At the DFT (r2SCAN) level, Ba3SrZn2As2Sb2 [Pm] shows a lattice parameter along the a axis of 7.899 angstrom, a b-axis length of 4.590 angstrom, a lattice parameter c of 9.869 angstrom, a crystal density of 4.949 g/cc, an average nearest-neighbour interatomic distance of 2.740 angstrom and a lattice angle β of the conventional cell of 106.3 deg.

At the DFT (r2SCAN) level, rocksalt HfN [Fm3̄m] (+1% biaxial strain in the (111) plane) shows a lattice parameter along the a axis of 4.543 angstrom, a crystal density of 13.64 g/cc, an average nearest-neighbour interatomic distance of 2.272 angstrom, a shortest center-to-vertex distance in the Hf coordination polyhedron of 2.272 angstrom, a d_max from Hf to its first coordination shell of 2.272 angstrom and a relative change in the (111) interplanar spacing of -0.823 %. In experiments on unstrained HfN (Fm-3m), a = 4.527 Å (powder X-ray diffraction). In experiments on unstrained HfN (fcc, Fm-3m), the density is 13.84 g/cm³ (theoretical density).

At the DFT (r2SCAN) level, MgLaLuSiO6 [R3] shows a lattice parameter along the a axis of 5.359 angstrom, a lattice parameter c of 12.89 angstrom, a crystal density of 7.184 g/cc and an average nearest-neighbour interatomic distance of 1.924 angstrom.

According to hybrid DFT (HSE06), triclinic Ba₂LaO₆Ru [P1̄] (at 16 GPa) (remark: not the ground state; doubtful: the cells may differ in a second way, such as a distortion that only some of them made, so their differences needn't come from the stated change) has a lattice parameter along the a axis of 5.851 angstrom, a b-axis length of 5.852 angstrom, a lattice parameter c of 5.795 angstrom and a d_max from O to its first coordination shell of 1.913 angstrom.

According to hybrid DFT (HSE06), rhombohedral LiO₆ScSn₂ [R3] has a lattice parameter along the a axis of 5.293 angstrom, a lattice parameter c of 14.12 angstrom, a crystal density of 5.603 g/cc, an average nearest-neighbour interatomic distance of 2.036 angstrom, a shortest center-to-vertex distance in the Li coordination polyhedron of 2.058 angstrom and a d_max from Li to its first coordination shell of 2.058 angstrom.

At the DFT (r2SCAN) level, Pb4S3Se [Pmmm] shows a lattice parameter along the a axis of 4.256 angstrom, a b-axis length of 6.045 angstrom, a lattice parameter c of 8.516 angstrom, a crystal density of 7.609 g/cc, an average nearest-neighbour interatomic distance of 2.993 angstrom and an average distance from Pb to its 6 nearest neighbors of 3.014 angstrom.

At the DFT (r2SCAN) level, tetragonal HgK₂Se₄Sn [I4̄2m] (at 2 GPa) shows a lattice parameter along the a axis of 7.892 angstrom, a lattice parameter c of 6.934 angstrom, a crystal density of 5.486 g/cc, an average nearest-neighbour interatomic distance of 2.760 angstrom, a shortest center-to-vertex distance in the Se coordination polyhedron of 2.545 angstrom and a d_max from Se to its first coordination shell of 2.711 angstrom. As measured, HgK2Se4Sn (tetragonal) at ambient pressure has a density of 5.237 g/cm³ (203 K, X-ray density). As measured, HgK2Se4Sn (I-42m) at ambient pressure has a = 8.068, c = 6.95 Å (diffraction).

According to DFT (r2SCAN), trigonal Ag₂Se₂Sr [P3̄m1] has a lattice parameter along the a axis of 4.442 angstrom, a lattice parameter c of 7.274 angstrom, a crystal density of 6.163 g/cc and an average nearest-neighbour interatomic distance of 2.817 angstrom.

According to DFT (r2SCAN), trigonal Cs₂F₆Pb [P3̄m1] (at 6 GPa) has a lattice parameter along the a axis of 6.151 angstrom, a lattice parameter c of 4.683 angstrom, a crystal density of 6.353 g/cc, an average nearest-neighbour interatomic distance of 2.247 angstrom, a shortest center-to-vertex distance in the F coordination polyhedron of 2.063 angstrom and a d_max from F to its first coordination shell of 2.063 angstrom.

According to DFT (r2SCAN), SiGe4C [P3m1] (+1.5% uniaxial strain along [1-100]) has a lattice parameter along the a axis of 3.787 angstrom, a lattice parameter c of 9.216 angstrom, a crystal density of 4.844 g/cc, an average nearest-neighbour interatomic distance of 2.209 angstrom, a shortest center-to-vertex distance in the C coordination polyhedron of 1.987 angstrom and a d_max from C to its first coordination shell of 2.286 angstrom.

At the r2SCAN+D3(BJ) level, 2H-WS2 [P63/mmc] (+1% uniaxial strain along [11-20]) shows a lattice parameter along the a axis of 3.171 angstrom, a lattice parameter c of 12.38 angstrom, a crystal density of 7.592 g/cc, an average nearest-neighbour interatomic distance of 2.402 angstrom, a shortest center-to-vertex distance in the S coordination polyhedron of 2.402 angstrom and a d_max from S to its first coordination shell of 2.411 angstrom. Experiment gives unstrained WS2 (C7, P63/mmc) a = 3.16, c = 12.3 Å. Experiment gives unstrained WS2 (tungstenite, hexagonal, P63/mmc) a density of 7.5 g/cm³ (283 K).

According to DFT (r2SCAN), tetragonal MgPt₂SrTi [I4̄m2] has a lattice parameter along the a axis of 4.294 angstrom, a lattice parameter c of 11.46 angstrom, a crystal density of 8.645 g/cc and an average nearest-neighbour interatomic distance of 2.761 angstrom.

According to DFT (r2SCAN), tetragonal Br₄InK₃ [I4/mmm] (+3.6% biaxial strain in the (001) plane) has a lattice parameter along the a axis of 6.846 angstrom, a lattice parameter c of 13.12 angstrom, a crystal density of 2.980 g/cc, an average nearest-neighbour interatomic distance of 3.278 angstrom, a shortest center-to-vertex distance in the In coordination polyhedron of 3.288 angstrom and a d_max from In to its first coordination shell of 3.423 angstrom.

According to DFT (r2SCAN), cubic AsBi₃In₄ [P4̄3m] has a lattice parameter along the a axis of 6.594 angstrom, a crystal density of 6.723 g/cc and an average nearest-neighbour interatomic distance of 2.786 angstrom.

At the DFT-PBEsol level, monoclinic CuNiO₂ [C2/m] shows a lattice parameter along the a axis of 5.278 angstrom, a b-axis length of 2.812 angstrom, a lattice parameter c of 5.471 angstrom, a crystal density of 6.895 g/cc, an average nearest-neighbour interatomic distance of 1.974 angstrom and an average distance from Cu to its 4 nearest neighbors of 1.992 angstrom.

According to DFT (r2SCAN), hexagonal Ag₂Au₃Ba [P6/mmm] (remark: doubtful) has a lattice parameter along the a axis of 5.809 angstrom, a lattice parameter c of 4.570 angstrom and a ⟨d⟩ from the Au site to its 8 NNs of 2.869 angstrom.

At the DFT (r2SCAN) level, MgZn3O4 [Cmmm] (-3.6% uniaxial strain along [100]) shows a lattice parameter along the a axis of 5.803 angstrom, a b-axis length of 8.670 angstrom, a lattice parameter c of 3.027 angstrom, a crystal density of 6.203 g/cc, an average nearest-neighbour interatomic distance of 2.094 angstrom and a shortest center-to-vertex distance in the O coordination polyhedron of 2.086 angstrom.

According to hybrid DFT (HSE06), monoclinic Ba₂O₆PbSn [C2/m] (+2% uniaxial strain along [100]) has a lattice parameter along the a axis of 10.47 angstrom, a b-axis length of 5.898 angstrom, a lattice parameter c of 5.973 angstrom, a crystal density of 7.764 g/cc, an average nearest-neighbour interatomic distance of 2.211 angstrom and a shortest center-to-vertex distance in the Ba coordination polyhedron of 2.738 angstrom.

According to DFT (r2SCAN), T2-Al₂C₂Mg [P3̄m1] has a lattice parameter along the a axis of 3.370 angstrom, a lattice parameter c of 5.772 angstrom, a crystal density of 2.993 g/cc, an average nearest-neighbour interatomic distance of 2.099 angstrom and an average distance from Mg to its 12 nearest neighbors of 2.650 angstrom. Experiment gives it a = 3.368 Å.

At the DFT (r2SCAN) level, tetragonal Co₄Rh [I4/m] (-1% biaxial strain in the (001) plane) shows a lattice parameter along the a axis of 5.651 angstrom, a lattice parameter c of 3.621 angstrom, a crystal density of 9.727 g/cc, an average nearest-neighbour interatomic distance of 2.484 angstrom, a shortest center-to-vertex distance in the Rh coordination polyhedron of 2.531 angstrom and a d_max from Rh to its first coordination shell of 2.556 angstrom.

At the DFT (r2SCAN) level, tetragonal Al₂CuYZn [I4mm] shows a lattice parameter along the a axis of 4.066 angstrom, a lattice parameter c of 10.65 angstrom, a crystal density of 5.128 g/cc and an average nearest-neighbour interatomic distance of 2.543 angstrom.

At the hybrid DFT (HSE06) level, trigonal As₂K₃Na₂Rb [P3m1] shows a lattice parameter along the a axis of 5.362 angstrom, a lattice parameter c of 10.80 angstrom, a crystal density of 2.460 g/cc and an average nearest-neighbour interatomic distance of 3.304 angstrom.

At the DFT (r2SCAN) level, ScAl5N6 [P-4m2] (+0.8% biaxial strain in the (110) plane) shows a lattice parameter along the a axis of 3.141 angstrom, a lattice parameter c of 13.52 angstrom, a crystal density of 3.286 g/cc, an average nearest-neighbour interatomic distance of 1.920 angstrom, a shortest center-to-vertex distance in the Al coordination polyhedron of 1.905 angstrom and a d_max from Al to its first coordination shell of 1.909 angstrom.

According to hybrid DFT (HSE06), orthorhombic Bi₄O₄Se₃ [Amm2] (-1.2% biaxial strain in the (010) plane) has a lattice parameter along the a axis of 8.243 angstrom, a b-axis length of 3.939 angstrom, a lattice parameter c of 13.15 angstrom, a crystal density of 8.844 g/cc, an average nearest-neighbour interatomic distance of 2.392 angstrom and a shortest center-to-vertex distance in the O coordination polyhedron of 2.241 angstrom.

According to DFT (r2SCAN), orthorhombic CdPb₂S₃ [Immm] (+1.6% biaxial strain in the (001) plane) has a lattice parameter along the a axis of 4.120 angstrom, a b-axis length of 5.988 angstrom, a lattice parameter c of 12.17 angstrom, a crystal density of 6.893 g/cc, an average nearest-neighbour interatomic distance of 2.812 angstrom and a shortest center-to-vertex distance in the S coordination polyhedron of 2.738 angstrom.

At the DFT (r2SCAN) level, TiTaNi2Al4 [Pmm2] (-3% uniaxial strain along [001]) shows a lattice parameter along the a axis of 2.965 angstrom, a b-axis length of 4.345 angstrom, a lattice parameter c of 8.802 angstrom, a crystal density of 6.651 g/cc, an average nearest-neighbour interatomic distance of 2.530 angstrom and a shortest center-to-vertex distance in the Ni coordination polyhedron of 2.422 angstrom.

At the DFT (r2SCAN) level, orthorhombic CoIn₄IrSr₂ [Amm2] shows a lattice parameter along the a axis of 7.819 angstrom, a b-axis length of 4.374 angstrom, a lattice parameter c of 11.17 angstrom, a crystal density of 7.701 g/cc and an average nearest-neighbour interatomic distance of 2.799 angstrom.

At the DFT (r2SCAN) level, monoclinic GeHfSi₃Ti [C2] shows a lattice parameter along the a axis of 4.963 angstrom, a b-axis length of 8.533 angstrom, a lattice parameter c of 5.035 angstrom, a crystal density of 6.856 g/cc, an average nearest-neighbour interatomic distance of 2.601 angstrom and an average distance from Hf to its 10 nearest neighbors of 2.769 angstrom.

According to DFT (r2SCAN), rhombohedral MoNbP₃Ta [R3] has a lattice parameter along the a axis of 5.715 angstrom, a lattice parameter c of 9.795 angstrom, a crystal density of 8.319 g/cc and an average nearest-neighbour interatomic distance of 2.503 angstrom.

According to DFT-PBEsol, 4H-SZn [P6₃mc] (+1.2% biaxial strain in the (0001) plane) has a lattice parameter along the a axis of 3.832 angstrom, a lattice parameter c of 12.30 angstrom, a crystal density of 4.137 g/cc, an average nearest-neighbour interatomic distance of 2.327 angstrom, a shortest center-to-vertex distance in the S coordination polyhedron of 2.324 angstrom and a d_max from S to its first coordination shell of 2.336 angstrom. Experimentally, unstrained SZn (4H, P63mc) has a = 3.814, c = 12.46 Å. Experimentally, unstrained SZn (phase not stated) has a density of 4100 kg/m³ (Ag-activated scintillator).

At the DFT (r2SCAN) level, tetragonal Cu₄Si [I4/m] (+1.5% uniaxial strain along [001]) shows a lattice parameter along the a axis of 5.586 angstrom, a lattice parameter c of 3.722 angstrom, a crystal density of 8.070 g/cc, an average nearest-neighbour interatomic distance of 2.451 angstrom, a shortest center-to-vertex distance in the Cu coordination polyhedron of 2.451 angstrom and a d_max from Cu to its first coordination shell of 2.582 angstrom. Measurements on unstrained Cu4Si (phase not stated) find a density of 7.53 g/cm³.

At the hybrid DFT (HSE06) level, Mg3Cd2HgTe6 [P3m1] shows a lattice parameter along the a axis of 4.612 angstrom, a lattice parameter c of 22.51 angstrom, a crystal density of 5.063 g/cc and an average nearest-neighbour interatomic distance of 2.813 angstrom.